| compound | space group | system | functional | remark | computed band gap [eV] | measured |
|---|---|---|---|---|---|---|
| BaSrF2 | - | (11-20) film, about 9 Å thick (on the ordered crystal's own axes) | r²SCAN | - | 0.00 | - |
| GaCd$_2$CuSe$_4$ | Fmm2 | - | r²SCAN | - | 0.53 | - |
| Ga$_2$ZrHf | I4$_1$md | - | LDA | - | 0.00 | - |
| Zn$_3$CdS$_2$Te$_2$(11$\bar{2}$0) surface | P3m1 | 6.2 Å slab | HSE06 | - | 2.71 | - |
| AgCuN$_2$C$_2$O$_2$ | P$\bar{1}$ | - | M11 | - | 8.45 | - |
| WRhNi4 | F-43m | - | PBEsol+DMFT | - | 0.00 | - |
| Zr$_3$O | - | (11$\bar{2}$0) thin film, thickness ~11 Å, Hf replacing the outermost Zr atoms | rev-vdW-DF2 | - | 0.00 | - |
| chalcopyrite GaAgSe$_2$ | - | - | r2SCANh | - | 1.43 | band gap = 1.7 eV (optical absorption edge) |
| AgFrS(010) surface | Cmcm | 13.7 Å slab | HSE06 | - | 2.21 | - |
| BiCaS$_2$Cl(100) surface | C2/m | 19.7 Å slab | r²SCAN | - | 1.51 | - |
| ScYN$_2$(110) surface | I4$_1$/amd | 6.6 Å slab | HSEsol | - | 2.00 | - |
| Zn$_3$BeTe$_4$ | I$\bar{4}$2m | - | HISS | - | 3.05 | - |
| Mg2GeO4 | Pbam | (010) surface, 9.0 Å film | PBEsol | - | 3.17 | Mg2GeO4 (spinel, Fd-3m): optical gap = 5.1 eV (film, spectroscopic ellipsometry) |
| MoCu$_2$Se$_4$ | I$\bar{4}$2m | nanosheet, 3 ML | HSE12s | - | 1.61 | - |
| Al$_3$PAsSb(100) surface | C222$_1$ | 8.7 Å slab | TASK | - | 0.00 | - |
| Sn$_4$AuSb(001) surface | C2/c | 11.8 Å slab | HSE06 | - | 0.00 | - |
| Hf2PdS6 | P-1 | - | HSE06 | - | 1.41 | - |
| YbHg2 | P6/mmm | (11-20) surface, 9.7 Å film | HSE03 | - | 0.00 | - |
| SnCoMg$_2$ | P6$_3$/mmc | - | N12 | - | 0.00 | - |
| PbCsI$_3$ | Cmcm | - | HSE06 | - | 3.09 | - |
| SnInMg$_2$Sr(100) surface | I4mm | 9.3 Å slab | HISS | - | 0.00 | - |
| CuAgLa$_2$(010) surface | Pmn2$_1$ | 7.5 Å slab | r²SCAN | - | 0.00 | - |
| PtLaO$_4$ | P$\bar{1}$ | - | BEEF-vdW | - | 0.00 | - |
| CaOCl | C2/m | nanosheet, number of layers: 1 | HSE06+D3 | - | 5.19 | - |
| PbZnCu$_2$S$_4$ | Pmn2$_1$ | - | SOGGA | - | 0.00 | - |
| RhTaSi | Pnma | - | HSE06 | - | 0.00 | - |
| Al$_2$GaV$_5$(100) surface | I4/mmm | 7.3 Å slab | HISS | - | 0.00 | - |
| VCu$_3$S$_2$Te$_2$ | Cmm2 | - | SCAN0 | - | 2.00 | - |
| BiVO4 | Pbcn | (010) surface, 5.9 Å film | HISS | - | 4.73 | - |
| PtLaAs(110) surface | I4$_1$md | 7.4 Å slab | r²SCAN | doubtful: the gap is so narrow that the bands may be crossed or inverted | 0.14 | - |
| Sn3Pt2S10 | C2/m | - | r2SCAN+D3(BJ) | - | 1.56 | - |
| BaCu2Al | Pmmn | (010) surface, 13.9 Å film | HSE12 | - | 0.00 | - |